{"compound": "Sc2SeS2", "space_group": "Fddd", "method": "r²SCAN+rVV10", "volume [Å³ per atom]": 22}
{"compound": "YScSe3", "space_group": "Pnma", "method": "r2SCAN", "density [g/cm³]": 5.07, "energy above competing phases [meV/atom]": 22, "cohesive energy [eV/atom]": 5.21}
{"compound": "VMgO3", "space_group": "Cmcm", "system": "temperature: 300", "method": "PBEsol", "share of the heat-carrying phonons' scattering that is by four-phonon collisions at 300 K by the Boltzmann equation in PBEsol [%]": 24.2, "free path beyond which half of the heat is carried at 300 K by the Boltzmann equation in PBEsol [nm]": 54.1}
{"compound": "Ga3K", "space_group": "I-4m2", "method": "Boltzmann equation in r²SCAN", "share of the lattice thermal conductivity that is tunnelling between modes at 300 K by the Boltzmann equation in r2SCAN [%]": 13.00, "ratio of the best direction's lattice thermal conductivity to the worst's at 300 K by the Boltzmann equation in r2SCAN": 1.05, "lattice thermal conductivity in its worst direction at 300 K by the Boltzmann equation in r2SCAN [W/(m K)]": 1.29, "mean width of the phonons, as a share of their frequency, at 300 K by the Boltzmann equation in r2SCAN [%]": 2.90, "mean lattice thermal conductivity in r2SCAN at 300 K [W/(m K)]": 1.32}
{"compound": "GaLiPo2", "space_group": "I-42d", "system": "temperature: 300, mass of: Po, mass: 127.6", "method": "Boltzmann equation in r²SCAN+rVV10, with Po's mass set to 127.6", "share of the lattice thermal conductivity that is tunnelling between modes at 300 K by the Boltzmann equation in r2SCAN, with one element's mass changed [%]": 2.80, "share of the heat-carrying phonons' scattering that is by four-phonon collisions at 300 K by the Boltzmann equation in r2SCAN, with one element's mass changed [%]": 25.2, "free path beyond which half of the heat is carried at 300 K by the Boltzmann equation in r2SCAN, with one element's mass changed [nm]": 32.2, "lattice thermal conductivity along a at 300 K by the Boltzmann equation in r2SCAN, with one element's mass changed [W/(m K)]": 2.29, "lattice thermal conductivity along b at 300 K by the Boltzmann equation in r2SCAN, with one element's mass changed [W/(m K)]": 2.29, "lattice thermal conductivity along c at 300 K by the Boltzmann equation in r2SCAN, with one element's mass changed [W/(m K)]": 2.68}
{"compound": "GaZn3Ba4", "space_group": "Pmm2", "method": "r²SCAN+rVV10, from the Fermi surface", "mean plasma frequency [eV]": 2.44}
{"compound": "GaCuTeS", "space_group": "Cc", "method": "r2SCAN", "volume [Å³ per atom]": 23}
{"compound": "NaCo2(SeO4)2(OH)·H2O", "space_group": "Cm", "method": "HSE06", "calculated band gap [eV]": 3.9}
{"compound": "Sc4As3S", "space_group": "Cmmm", "method": "PBEsol", "resistivity at 300 K [μΩ cm]": 16}
{"compound": "Na2Ga2GeS6", "space_group": "Fdd2", "method": "r²SCAN+rVV10", "volume [Å³ per atom]": 23, "observed": "volume 23.31 Å³/atom (293 K, diffraction)"}
{"compound": "ZnCd4Se5", "space_group": "R3m", "method": "HSE06+D3", "volume [Å³ per atom]": 27}
{"compound": "Sn2Sr3O7", "space_group": "Cmc21", "system": "(100) surface", "method": "r2SCAN", "ionization potential [eV]": 4.4}
{"compound": "Sc3SbTe2", "space_group": "P-3m1", "method": "r2SCAN", "resistivity at 300 K of a square wire 8 nm wide in r2SCAN [μΩ cm]": 58.1}
{"compound": "BaAl2O7B2", "space_group": "R32", "method": "rev-vdW-DF2", "energy of formation [eV per atom]": -3.0}
{"compound": "Zr6N", "space_group": "P-31m", "system": "(20-21) surface", "method": "r2SCAN", "surface energy [J/m²]": 1.9}
{"compound": "V4Mn3Cs3O16", "space_group": "P-1", "system": "temperature: 300", "method": "Boltzmann equation in the hybrid HSE06", "remark": "without scattering by spins", "mean lattice thermal conductivity at 300 K by the Boltzmann equation in HSE06 [W/(m K)]": 0.85, "lattice thermal conductivity in its worst direction at 300 K by the Boltzmann equation in HSE06 [W/(m K)]": 0.41, "ratio of the best direction's lattice thermal conductivity to the worst's at 300 K by the Boltzmann equation in HSE06": 3.00}
{"compound": "Cu15Rh2Sr2", "space_group": "R-3m", "system": "(11-23) surface", "method": "r2SCAN", "surface energy [J/m²]": 1.3}
{"compound": "RuCuO4", "space_group": "Cmmm", "method": "vdW-DF-cx", "density [g/cm³]": 6.26, "energy above competing phases [meV/atom]": 23, "states at Fermi level [per eV per atom]": 0.36}
{"compound": "RuAsTe", "space_group": "P21/c", "method": "r2SCAN", "energy of formation [eV per atom]": -0.5}
{"compound": "LaSnBi", "space_group": "Cmcm", "method": "r²SCAN+rVV10, from the optical spectrum", "plasma energy of the free electrons [eV]": 4.65}
{"compound": "Ir2PdF9", "space_group": "P321", "system": "temperature: 300", "method": "Boltzmann equation in PET-OMat, on a structure that the potential relaxed and DFT didn't", "remark": "without scattering by electrons or spins", "mean lattice thermal conductivity at 300 K by the Boltzmann equation in a learned potential [W/(m K)]": 2.24, "lattice thermal conductivity in its best direction at 300 K by the Boltzmann equation in a learned potential [W/(m K)]": 3.04, "lattice thermal conductivity in its worst direction at 300 K by the Boltzmann equation in a learned potential [W/(m K)]": 1.84, "ratio of the best direction's lattice thermal conductivity to the worst's at 300 K by the Boltzmann equation in a learned potential": 1.65, "mean lattice thermal conductivity with one isotope of each element at 300 K by the Boltzmann equation in a learned potential [W/(m K)]": 2.24, "lattice thermal conductivity along a at 300 K by the Boltzmann equation in a learned potential [W/(m K)]": 1.84}
{"compound": "La2CF", "space_group": "R-3m", "method": "r2SCAN", "mean ε2 of the transitions between bands from 800 to 2500 nm": 4.4, "mean absorption of a small sphere in water from 700 to 1350 nm [μm² per μm³]": 19.9, "mean absorption of a small sphere in water from 400 to 700 nm [μm² per μm³]": 14.1}
{"compound": "BiPdMg", "space_group": "F-43m", "method": "r²SCAN+rVV10", "density [g/cm³]": 8.47, "energy above competing phases [meV/atom]": -24, "cohesive energy [eV/atom]": 3.42, "states at Fermi level [per eV per atom]": 0.37}
{"compound": "SmScB2O6", "space_group": "R-3", "method": "HSE06", "remark": "4f levels left out", "calculated least direct gap [eV]": 6.52, "calculated band gap with spin-orbit coupling [eV]": 6.52}